[DFT (r2SCAN)] NiPdGeSi, (100) slab, ≈8-Å-thick layer with the outermost Ge substituted by Zr, indices in the ordered crystal's lattice basis: calculated band gap = 0.00 eV
[HSE06@PBE] Hg3AsSe4I in P63mc, sheet, 1 layer: calculated band gap = 2.64 eV [observed: Hg3AsSe4I (P63mc): optical gap 2.13 eV (taken as an indirect gap, at an unstated temperature, from a Tauc plot of absorption, on a single crystal)]